At the PBE+U level, Li$_{2}$AgMnO$_{3}$ [No. 136] shows a net moment of 0.51 μB/atom.

At the GFN1-xTB (tight binding) level, WMo2ReS8 [Pmm2] (uniaxial strain ε = +1.5% along [001]) (remark: doubtful: it relaxed to a cell whose proportions differ from the given one's by over 8%) shows a density of states within about 0.4 eV of the Fermi level of 0.220 states/eV per atom, an energy relative to the unstrained cell of 1.310 meV/atom and a uniaxial stress, positive in tension of 1.651 GPa.

At the GFN1-xTB (tight binding) level, GeSi$_{7}$ [No. 160] ((0001) biaxial strain, ε = -4.5%) shows a volume of 20.9 Å³/atom.

In experiments on unstrained CdSe (P63mc), the volume is 28.05 Å³/atom (diffraction). According to bond-order (force field), cadmoselite (cadmium selenide) ((0001) biaxial strain, ε = -1.6%) has a volume of 27.1 Å³/atom.

According to RPBE, Ag9In2Sn [P-3m1] has a calculated band gap of 0.00 eV.

At the GGA-PBEsol level, Mo7CrN8 [Pmm2] (+2.4% biaxial strain in the (001) plane, other dimensions held) (remark: doubtful) shows an energy relative to the unstrained cell of 30.48 meV/atom.

According to GGA-PBEsol, CuNa2SbI6 [P4/m] has a calculated band gap of 0.00 eV.

According to GGA-PBE, BaSnPCl [R3m] has a calculated band gap of 1.13 eV.

According to GGA-PBE, BaMnAsBi [I4/mmm] has a net moment of 0.00 μB/atom.

Experimentally, As (R-3m) has a volume of 21.33 Å³/atom (78 K, diffraction). According to PET-OMAD-S (machine-learned potential), gray arsenic [No. 166] has a volume of 20.7 Å³/atom.

When unstrained Si3N4 (P31c) is measured, the volume is 10.49 Å³/atom (diffraction). According to GFN1-xTB (tight binding), alpha-silicon nitride ((11-20) biaxial strain, ε = -1%) has a volume of 11.3 Å³/atom.

At the PBE+D3(BJ) level, PdS$_{2}$ (palladium disulfide) [No. 61] (under uniaxial strain of -3% in the [001] direction, other dimensions fixed) (remark: doubtful: the k-mesh, or the interpolation on it, may be too coarse) shows a mean distance to the nearest neighbour of 2.166 Å and a shortest distance from S to its first shell of neighbours of 2.078 Å.

At the MACE-MPA-0 (machine-learned potential) level, ScFeBC [No. 99] shows a volume of 10.8 Å³/atom.

According to GGA-PBE, TaWMo$_{2}$Se$_{8}$ [No. 8] (under uniaxial strain of +2.25% in the [001] direction, other dimensions fixed) (remark: doubtful) has a density of states within about 0.4 eV of the Fermi level of 0.262 states/eV per atom.

In the lab, Ni (Fm-3m) shows a volume of 10.94 Å³/atom (diffraction). At the SCAN level, Ni (nickel) shows a volume of 10.3 Å³/atom.

According to SevenNet-0 (machine-learned potential), YZrS$_{2}$ [No. 166] (P = 12 GPa) (remark: doubtful: it relaxed to a cell whose proportions differ from the given one's by over 8%) has a volume of 17.8 Å³/atom.